Benchmark for Nd3Tl (Pm-3m)

Volume
- calculated, DFT (PBE): 31.04 Å³/atom
- calculated, SevenNet-l3i5 (machine-learned potential): 31.28 Å³/atom
- calculated, LDA+U: 28.01 Å³/atom
- calculated, DFT (r2SCAN): 30.78 Å³/atom
- expt.: 30.03 Å³/atom (diffraction)
- expt.: 29.81 Å³/atom (diffraction)

Lattice constant a
- calculated, DFT (PBE): 4.989 Å
- expt.: 4.922 Å (diffraction)